We ran hybrid DFT (HSE06) on Mo9WNb8Li8B54 (P31m) and found that its calculated energy band gap is 0.0 eV.
We ran r2SCAN+rVV10 on BiGeS4 (I-42m) and found that its calculated energy band gap is 0.0 eV.
We ran hybrid DFT (HSE06) on B6C2F12 (R-3) and found that its calculated energy band gap is 8.3 eV.
When Ga5As3P2 (Cmc21) is calculated with hybrid DFT (HSE06), the calculated energy band gap is 1.7 eV. When GaAs0.6P0.4 (alloy, F-43m) is measured, the band gap is 1.91 eV (300 K).